Computed values

At the DFT-r2SCAN level, Hf4AuZn (P4/mmm, #123) shows a main component Vzz of the EFG tensor at Au of -22.8 ×10²¹ V/m², a η of the EFG at Au of 0.00, an unsigned quadrupole coupling constant (QCC) of Au of 301 MHz and a highest ν_NQR(Au) of 151 MHz. According to r²SCAN+SOC, V3CrMn4 (P4/mmm) has a Cr orbital moment for magnetization along the c axis of -0.014 Bohr magnetons and a local orbital moment on Cr for spin quantisation along the a axis of -0.015 Bohr magnetons. Experimentally, UPd2Al3 (P6/mmm) has a bulk modulus of 159 GPa (powder, 295 K, synchrotron XRD in diamond anvil cell). According to DFT-r2SCAN, UPd2Al3 (P6/mmm, #191) has a G of 74.0 GPa, a Young's modulus of 185 GPa, a Poisson's coefficient ν of 0.25, an incompressibility K of 125 GPa, a universal elastic anisotropy index of 0.04 and a Pugh's ratio B/G of 1.69. At the DFT-r2SCAN level, YBi3V4O16 (C222, #21) shows a m_pol (holes) of 5.3 m₀. At the DFT-r2SCAN level, Ir2ZnSn (I4/mmm, #139) shows a main component Vzz of the EFG tensor at Ir of 15.5 ×10²¹ V/m², a η of the EFG at Ir of 0.00, an unsigned quadrupole coupling constant (QCC) of Ir of 305 MHz and a highest ν_NQR(Ir) of 152 MHz. According to r²SCAN with HSE06 band edges, the N_{O} defect in ordered Hf0.25Zr0.75O2 (I-42m, #121) (site 8i at 0.25 0.25 0.85, in the growth that favours it most) (remark: further charges may be stable) has an E_form at the VBM (q = +1) of -0.40 eV. At the DFT-r2SCAN level, the 193Ir Mössbauer parameters of YHfIr (Pnma, #62) shows an Ir quadrupole splitting of 4.74 mm/s, a main component Vzz of the EFG tensor at Ir of 29.6 ×10²¹ V/m² and a η of the EFG at Ir of 0.49. According to r²SCAN+SOC, Mn3FeN3 (P63/mmc, #194) has a Mn orbital moment for magnetization along the c axis of 0.003 Bohr magnetons, a Fe orbital moment for magnetization along the c axis of 0.022 Bohr magnetons, a local orbital moment on Mn for spin quantisation along the a axis of -0.002 Bohr magnetons and a local orbital moment on Fe for spin quantisation along the a axis of 0.045 Bohr magnetons. At the r²SCAN+rVV10 level, the AlB2-type ThNi2(0001)/monoclinic ScTaO4(010) interface shows an interfacial dipole energy of 1.03 eV. According to G0W0 from PBE, PbVO2(SeO3)F (Pbca) (on the r2SCAN structure) has a calculated Eg (direct) of 4.71 eV. According to DFT-r2SCAN, Sr2PdPt4Si3 (P-4m2) has a stiffness matrix element C44 of 13.4 GPa. According to DFT-r2SCAN, CaPtGa (Pnma) has an energy of the lowest-lying plasmon of 12.12 eV and a spectral extent of optical hyperbolicity of 0.00 eV.